DFT results

Crystal & Symmetry & System & Functional & Remark & Result & measured \\
\hline
L1₂-ordered AgPt3 & - & -0.8% strain applied along the [001] axis & PET-OMat-S (machine-learned potential) & - & V/N 16.0 Å3/atom & unstrained AgPt3 (Pm-3m): volume 14.83 Å³/atom (diffraction) \\
SnCuMg2 & P4/mmm & at the lattice parameters of Mg2AuSn & DFT-PBEsol & - & product of resistivity and electron mean free path along the c direction 9.555 10⁻¹⁶ Ω m² & - \\
Sc3Se2S & Immm & -1% strain applied along the [001] axis & DFT (r2SCAN) & - & density of states within about 0.2 eV of the Fermi energy 0.507 states/eV per atom; E(ε) − E(0) 0.657 meV/atom; σ_uniaxial (tensile > 0) -1.026 GPa & - \\
TlIrMnTa & F-43m & - & HISS & - & V/N 15.7 Å3/atom & - \\
Zr2CO & Pmma & - & hybrid DFT (HSE06) & - & density of states within about 0.2 eV of the Fermi energy 0.208 states/eV per atom & - \\
ZrIn2Zn & I4/mmm & - & PET-OMat-S (machine-learned potential) & - & modulus of rigidity (Hill average) 32.51 GPa; modulus of elasticity (Hill average) 84.66 GPa; elastic modulus C11 95.70 GPa; elastic modulus C12 71.57 GPa; elastic modulus C13 50.59 GPa; elastic modulus C33 105.5 GPa & - \\
Ru3HfTaTi & P3m1 & at the lattice parameters of TiTaNbRu3 & DFT (r2SCAN) & - & e-ph resistivity at 300 K (I ∥ ab) 23.13 μΩ cm; c-axis electron-phonon resistivity at 300 K 19.18 μΩ cm; λ 0.381; mean free path l_e of conduction electrons at 300 K 10.51 nm & - \\
InScS2 & R3m & biaxially strained by -3.6% in the (0001) plane & hybrid DFT (HSE06) & - & strain along the (0001) plane normal 1.547 % & - \\
B2NP & P-4m2 & biaxially strained by -1.2% in the (110) plane & PET-OMat-S (machine-learned potential) & - & V/N 8.5 Å3/atom & - \\
LiBa2O2Br & R-3m & - & DFT (r2SCAN) & without LO-TO splitting & top zone-centre optical mode 810 1/cm & - \\
Ti10AlGa & C2/m & - & r2SCAN+SOC & doubtful: it includes the strain energy of another functional's geometry & ΔE_f -0.19 eV atom⁻¹ & - \\
MgSrC2O6 & R-3 & biaxially strained by -2% in the (0001) plane & DFT-PBEsol & - & frequency of the lowest Γ-point optical mode (negative values denote imaginary frequencies) 97.02 1/cm; mean high-frequency relative permittivity 2.776; static refractive index n(0) averaged over directions 1.666; optical birefringence (extraordinary minus ordinary) -0.169 & - \\
B3P2Sb & P3m1 & biaxially strained by -0.75% in the (0001) plane & DFT (r2SCAN) & - & V/N 13.6 Å3/atom & - \\
ZnC2N2S2 & C2/m & - & MVS & doubtful & harmonic average of the effective mass of holes over crystal directions 1.025 m_e & - \\
BiSbNb2O8 & P-1 & - & DFT-PBEsol & - & isotropic aggregate V_S 2.630 km/s; Debye temperature Θ_D from the average sound velocity 364.8 K & - \\
Al3PdHf2 & R-3m & - & DFT (r2SCAN) & - & density of states within about 0.2 eV of the Fermi energy 0.745 states/eV per atom; orientationally averaged unscreened plasma frequency 3.810 eV; basal-plane Drude plasma energy ħω_p 3.594 eV; c-axis Drude plasma frequency 4.207 eV; mean ρ_0 × λ over crystal directions 14.75 10⁻¹⁶ Ω m²; in-plane ρλ product 16.95 10⁻¹⁶ Ω m² & - \\